1. 3R-CuO2Sc: HSE06 hybrid DFT calculated band gap 3.63 eV; vs lab value: optical gap 3.88 eV (3-layer polytype, powder, UV-vis absorption spectra)
2. Ag2SiO3 (silver metasilicate) in P21/c: DFT (PBEsol) formation energy -1.32 eV atom⁻¹
3. GaMg4Zn in P4/mmm: r2SCAN meta-GGA formation energy -0.06 eV atom⁻¹
4. PdPt3 in I4/mmm, -1.5% equibiaxial strain in (001): DFT (PBEsol) lowest optical phonon frequency at Γ (imaginary shown as negative) 108.5 cm^-1
5. PbF3 in Fm-3m: r2SCAN meta-GGA (remark: without LO-TO splitting) maximum zone-center phonon frequency (no LO-TO splitting) 506 cm^-1
6. C4HfNbSi2 in P3m1, -2.25% equibiaxial strain in (0001): r2SCAN meta-GGA calculated band gap 0.00 eV
7. Al2AsB2P3 in P3m1, applied [0001]–[11-20] shear of +1.5%: r2SCAN meta-GGA lowest optical phonon frequency at Γ (imaginary shown as negative) 69.68 cm^-1
8. W3Mo in Pm-3n: PET-OMAD-S (machine-learned potential) formation energy 0.13 eV atom⁻¹